First-principles data

Compound & Space group & System & lab value & Functional & Remark & Result \\
\hline
Sn$_{3}$SeTe$_{2}$ & P$\bar{3}$m1 & P substituting for Se ($\mathrm{P_{Se}}$), -0.75% (0001) biaxial strain ({111} of the parent cubic lattice), 1 out of 4 replaced & - & GGA-PBEsol & - & a 4.341 Å; cell length c 10.62 Å; mean dopant–neighbour distance over the 6 closest atoms 2.858 Å; volume change per atom -1.172 % \\
HfSnO$_{4}$ & Cmmm & neutral Hf vacancy ($\mathrm{V_{Hf}}$), 24-atom supercell, elemental reference states & - & GGA-PBEsol & - & defect formation energy 17.57 eV \\
RhCo & Amm2 & - & - & r²SCAN & - & density of states at the Fermi energy 0.920 states/eV per atom; spin polarisation in the vicinity of the Fermi level -41.04 %; maximum site-projected spin moment 2.152 Bohr magnetons \\
ordered Mg$_{0.5}$Zn$_{0.5}$Se & R3m & - & - & SevenNet-0 (machine-learned potential) & - & lowest zone-centre optic mode frequency (negative when imaginary) 60.63 cm⁻¹ \\
α-ZrNI & Pmmn & sheet, 1 layer & - & PBE+D3(BJ) & - & cleavage energy E$_{cl}$ 0.28 J/m² \\
hafnium trisulfide & P2$_{1}$/m & two-dimensional structure, 2-layer slab & - & PBE0@PBE & - & ionisation energy 6.82 eV \\
Bi2Sb2TeSe5 & - & sheet & - & HSE & doubtful: it includes the strain energy of another functional's geometry & mixing enthalpy ΔH$_{mix}$ with respect to BiSbTe$_{3}$ and BiSbSe$_{3}$ in the same 2D structure 19.75 meV/atom \\
lithium thioantimonite & R$\bar{3}$ & Si substituting for Sb ($\mathrm{Si_{Sb}}$), 1-in-4 replacement & - & PBE0@PBE & - & theoretical gap between the highest occupied and lowest unoccupied levels 2.035 eV; total spin magnetic moment of the cell 1 Bohr magnetons; maximum site-projected spin moment 0.246 Bohr magnetons \\
(11$\bar{2}$0)-oriented Ga$_{2}$AlP$_{2}$As surface & P3m1 & 7.8-Å-thick slab & - & GGA-PBEsol & - & E$_{surf}$ 0.82 J/m² \\
γ-gallium selenide & R3m & two-dimensional structure, 2-layer slab & GaSe (phase not stated): electron affinity = 3.35 eV & r2SCAN+rVV10 & - & electron affinity (EA) 3.81 eV \\
monoclinic titanium monoxide & - & - & - & GGA-PBEsol & - & theoretical energy band gap 0.00 eV \\
(001)-oriented FeTi$_{2}$S$_{4}$ surface & C2/m & 10.0-Å-thick slab & - & RPBE & doubtful & average DOS within approximately ±0.2 eV of the Fermi level 0.496 states/eV per atom \\
lanthanum hexaboride & Pm$\bar{3}$m & neutral B vacancy ($\mathrm{V_{B}}$), supercell of 28 atoms & - & RPBE & - & average DOS within approximately ±0.4 eV of the Fermi level 0.175 states/eV per atom \\
(110)-oriented ZrTi$_{2}$N$_{2}$O surface & I4mm & 8.7-Å-thick slab & - & GGA-PBE & - & workfunction 2.36 eV \\
(110)-oriented ordered Cs$_{0.5}$K$_{0.5}$F surface & P4/mmm & 5.8-Å-thick slab & - & HSE06@PBE & - & electron affinity (EA) 0.71 eV \\
TiNiSi & P4/nmm & - & TiNiSi (Pnma): volume = 13.19 Å³/atom (diffraction) & MACE-MPA-0 (machine-learned potential) & - & mean atomic volume 13.4 Å³/atom \\
zinc-blende GaP & F-43m & - & volume = 20.24 Å³/atom (diffraction) & GGA-PBE & - & mean atomic volume 20.8 Å³/atom \\
Na3LiCl4 & Pm-3m & - & - & PET-OMat-S (machine-learned potential) & - & VRH shear modulus G 15.07 GPa; VRH Young's modulus 37.16 GPa; ν$_{VRH}$ 0.233; longitudinal sound speed in the polycrystalline material 4.574 km s⁻¹; polycrystalline transverse sound velocity 2.698 km s⁻¹; Debye characteristic temperature from elastic data 318.5 K \\
hexagonal La2O3 & P-3m1 & (0001) surface, 12.1 Å film & - & GGA-PBEsol & - & E$_{surf}$ 0.77 J/m² \\
MnP-type platinum silicide & - & Al substituting for Si ($\mathrm{Al_{Si}}$), 6.25% Al doping & - & GGA-PBEsol & - & average DOS within approximately ±0.4 eV of the Fermi level 0.226 states/eV per atom \\
CuIrO3 & R-3c & - & - & r²SCAN & - & theoretical energy band gap 0.00 eV \\
4H-zinc sulfide & - & Bi substituting for Zn ($\mathrm{Bi_{Zn}}$) (site 1 of 2), 1-in-16 replacement & - & MACE-MPA-0 (machine-learned potential) & - & substitution energy E$_{sub}$ 2.50 eV \\
(0001)-oriented BaPb$_{3}$ surface & R$\bar{3}$m & 5.7-Å-thick slab & - & GGA-PBE & doubtful: it includes the strain energy of another functional's geometry & E$_{surf}$ 0.33 J/m² \\
La$_{2}$LiAg$_{3}$ & R$\bar{3}$m & - & - & GGA-PBEsol & - & density 7.684 g/cm^3; mean nearest-neighbour distance 2.925 Å; a 5.861 Å; cell length c 13.26 Å; average nearest-neighbor distance around Ag (CN = 6) 2.881 Å; average nearest-neighbor distance around Li (CN = 6) 2.783 Å \\